crystal & symmetry & system & theory & result & experiment \\
\hline
CoNiW2P4 & P-3m1 & - & r2SCAN meta-GGA & lattice parameter a 3.310 angstrom; lattice constant c 11.15 angstrom; ρ$_{calc}$ 9.557 g/cm3; mean NN distance 2.318 angstrom; minimum distance from Co to its nearest neighbors 2.249 angstrom; first-shell Co bond distance (max.) 2.249 angstrom & - \\
Ni$_{3}$TiSiGe & P$\bar{6}$m2 & at 2 GPa & r2SCAN meta-GGA & lattice parameter a 4.133 angstrom; lattice constant c 4.988 angstrom; ρ$_{calc}$ 7.307 g/cm3; mean NN distance 2.403 angstrom; minimum distance from Ge to its nearest neighbors 2.386 angstrom; first-shell Ge bond distance (max.) 2.706 angstrom & - \\
Nb-Ru-Ag compound Nb$_{4}$Ru$_{5}$Ag & C2/m & - & r2SCAN meta-GGA & lattice parameter a 14.55 angstrom; length of lattice vector b 4.240 angstrom; lattice constant c 5.427 angstrom; ρ$_{calc}$ 10.38 g/cm3; mean NN distance 2.630 angstrom; lattice parameter β (conventional cell) 109.7 ° & - \\
Cd$_{4}$Hg$_{2}$S$_{3}$Se$_{3}$ & P3m1 & at 3 GPa & HSE06 hybrid DFT & lattice parameter a 4.196 angstrom; lattice constant c 20.55 angstrom; ρ$_{calc}$ 6.274 g/cm3; mean NN distance 2.547 angstrom; minimum distance from Se to its nearest neighbors 2.595 angstrom; first-shell Se bond distance (max.) 2.633 angstrom & - \\
Sn$_{5}$SiGe$_{6}$ & P3m1 & -3% biaxial strain in the (0001) plane & r2SCAN meta-GGA & lattice parameter a 4.139 angstrom; lattice constant c 21.23 angstrom; ρ$_{calc}$ 5.576 g/cm3; mean NN distance 2.521 angstrom; minimum distance from Si to its nearest neighbors 2.496 angstrom; first-shell Si bond distance (max.) 2.604 angstrom & - \\
C10H4Bi2S2 & P21/c & -1% biaxial strain in the (001) plane & r²SCAN+D3(BJ) & lattice parameter a 3.494 angstrom; length of lattice vector b 8.876 angstrom; lattice constant c 16.33 angstrom; ρ$_{calc}$ 4.003 g/cm3; mean NN distance 1.382 angstrom; minimum distance from S to its nearest neighbors 1.706 angstrom & - \\
ordered SnSi$_{2.5}$Ge$_{0.5}$C$_{3}$ & R3m & at 5 GPa & r2SCAN meta-GGA & lattice parameter a 3.261 angstrom; lattice constant c 58.18 angstrom; ρ$_{calc}$ 4.859 g/cm3; mean NN distance 1.937 angstrom; minimum distance from C to its nearest neighbors 1.810 angstrom; first-shell C bond distance (max.) 2.189 angstrom & - \\
ordered Hf$_{0.5}$Ti$_{0.5}$S$_{1.5}$Se$_{0.5}$ & Pm & +1% biaxial strain in the (100) plane & HSE06+D3 & lattice parameter a 5.998 angstrom; length of lattice vector b 3.573 angstrom; lattice constant c 6.185 angstrom; ρ$_{calc}$ 5.030 g/cm3; mean NN distance 2.473 angstrom; minimum distance from S to its nearest neighbors 2.444 angstrom & - \\
zirconium telluride (Zr$_{3}$Te) & I$\bar{4}$ & - & DFT (PBEsol) & lattice parameter a 11.26 angstrom; lattice constant c 5.595 angstrom; ρ$_{calc}$ 7.515 g/cm3; mean NN distance 2.874 angstrom & - \\
Y-Sn compound YSn$_{2}$ & Cmcm & - & r2SCAN meta-GGA & lattice parameter a 4.405 angstrom; length of lattice vector b 16.61 angstrom; lattice constant c 4.327 angstrom; ρ$_{calc}$ 6.848 g/cm3; mean NN distance 3.069 angstrom & a = 4.398, b = 16.32, c = 4.304 Å (on the paper's own axes) \\
V$_{3}$S$_{2}$Te$_{4}$ & P3m1 & spins ferromagnetic & rev-vdW-DF2 & lattice parameter a 3.417 angstrom; lattice constant c 20.06 angstrom; ρ$_{calc}$ 5.955 g/cm3; mean NN distance 2.589 angstrom & - \\
Ba2SrRu3O9 & R-3m & at 3 GPa & r2SCAN meta-GGA & lattice parameter a 5.648 angstrom; lattice constant c 21.39 angstrom; ρ$_{calc}$ 6.824 g/cm3; mean NN distance 2.144 angstrom; minimum distance from Sr to its nearest neighbors 2.824 angstrom; first-shell Sr bond distance (max.) 2.856 angstrom & - \\
barium iridium platinum selenide (Ba$_{2}$IrPtSe$_{6}$) & Fm$\bar{3}$m & - & r2SCAN meta-GGA & lattice parameter a 10.10 angstrom; ρ$_{calc}$ 7.328 g/cm3; mean NN distance 2.727 angstrom; minimum distance from Pt to its nearest neighbors 2.534 angstrom; first-shell Pt bond distance (max.) 2.534 angstrom & - \\
cesium silver copper bromide (Cs$_{2}$AgCuBr$_{6}$) & I4/mmm & +2% biaxial strain in the (001) plane & r2SCAN meta-GGA & lattice parameter a 7.651 angstrom; lattice constant c 11.29 angstrom; ρ$_{calc}$ 4.607 g/cm3; mean NN distance 2.719 angstrom; minimum distance from Cs to its nearest neighbors 3.839 angstrom; first-shell Cs bond distance (max.) 3.921 angstrom & - \\
ZrVW & Imma & - & r2SCAN meta-GGA & lattice parameter a 5.281 angstrom; length of lattice vector b 5.326 angstrom; lattice constant c 7.459 angstrom; ρ$_{calc}$ 10.32 g/cm3; mean NN distance 2.793 angstrom & - \\
Nb-W-Mo compound Nb$_{3}$W$_{2}$Mo$_{3}$ & Immm & - & r2SCAN meta-GGA & lattice parameter a 3.202 angstrom; length of lattice vector b 4.515 angstrom; lattice constant c 18.24 angstrom; ρ$_{calc}$ 11.77 g/cm3; mean NN distance 2.735 angstrom & - \\